Simulation summary

Task: estimate the DFT (PBEsol) result for BaLa2ZrO6 [R3].
Answer: average volume per atom 17 Å3/atom

Task: estimate the DFT (PBEsol) result for AlSbO4 [P2/c].
Answer: average volume per atom 10 Å3/atom

Q: What does MACE-MPA-0 (machine-learned potential) give for SrRhGa [P4/nmm] (under biaxial strain of +1.5% in the (001) plane)?
A: The average volume per atom is 25 Å3/atom.

Q: What does DFT (PBEsol) give for Ba4SrTe5 [R-3m] (uniaxial strain ε = +3.6% along [0001])?
A: The average volume per atom is 41 Å3/atom.

Q: What does rVV10 give for AlGaTeSe2 [Cm]?
A: The average volume per atom is 26 Å3/atom.

Q: What does DFT (PBEsol) give for Al4AsSb3 [P-4m2] (uniaxial strain ε = -2% along [100])?
A: The average volume per atom is 27 Å3/atom.

Q: What does SevenNet-l3i5+D3(BJ) (machine-learned potential) give for C2BrNO [P-1] (at 1.5 gigapascals)?
A: The average volume per atom is 17 Å3/atom.

Task: estimate the PET-OMat-S (machine-learned potential) result for AgCuGa2O4 [P-6m2] (under biaxial strain of -2.4% in the (0001) plane).
Answer: average volume per atom 11 Å3/atom

Q: What does DFT (PBEsol) give for VNbMo6 [Amm2]?
A: The average volume per atom is 15 Å3/atom.

Task: estimate the OFR2 result for Ir7Rh [Fm-3m].
Answer: average volume per atom 14 Å3/atom

Q: What does SevenNet-l3i5+D3(BJ) (machine-learned potential) give for double perovskite Ba2YSbO6 [Fm-3m]?
A: The average volume per atom is 15 Å3/atom.

Q: What does DFT (PBEsol) give for InGaAlP3 [C222_1]?
A: The average volume per atom is 22 Å3/atom.

Q: What does BLYP give for ZrTiPd [P4/nmm]?
A: The average volume per atom is 19 Å3/atom.

Q: What does DFT-LDA give for Sc3CoAl3Ge2 [P-62m]?
A: The average volume per atom is 16 Å3/atom.

Q: What does DFT (r2SCAN) give for Ta2NiAl3 [P63/mmc]?
A: The average volume per atom is 15 Å3/atom.

Task: estimate the MACE-MPA-0 (machine-learned potential) result for CuMg2As2O8 [P-1].
Answer: average volume per atom 13 Å3/atom

Q: What does DFT (r2SCAN) give for β-MoSi2 [P6_222] (under biaxial strain of +1.2% in the (10-10) plane)?
A: The average volume per atom is 14 Å3/atom.
In experiments on unstrained MoSi2 (I4/mmm), the volume is 13.42 Å³/atom (diffraction).

Task: estimate the DFT (r2SCAN) result for LiInO2 [R-3m].
Answer: average volume per atom 11 Å3/atom

Task: estimate the HSEsol+SOC result for TaIrCu [Cmcm].
Answer: average volume per atom 15 Å3/atom

Task: estimate the PET-OMAD-S (machine-learned potential) result for Ca2Au3Ga [Pmm2].
Answer: average volume per atom 22 Å3/atom

Q: What does vdW-DF2 give for InGa4Sb5 [R3m]?
A: The average volume per atom is 34 Å3/atom.

Q: What does HSE12 give for SnGe2 [P-3m1] (under biaxial strain of +0.5% in the (0001) plane)?
A: The average volume per atom is 27 Å3/atom.

Q: What does PET-OMat-S (machine-learned potential) give for YAlF6 [Fm-3m]?
A: The average volume per atom is 16 Å3/atom.

Q: What does SCAN+rVV10 give for 6H-ZnS [P63mc]?
A: The average volume per atom is 19 Å3/atom.
In the lab, ZnS (4-layer polytype, P63mc) shows a volume of 19.81 Å³/atom (diffraction).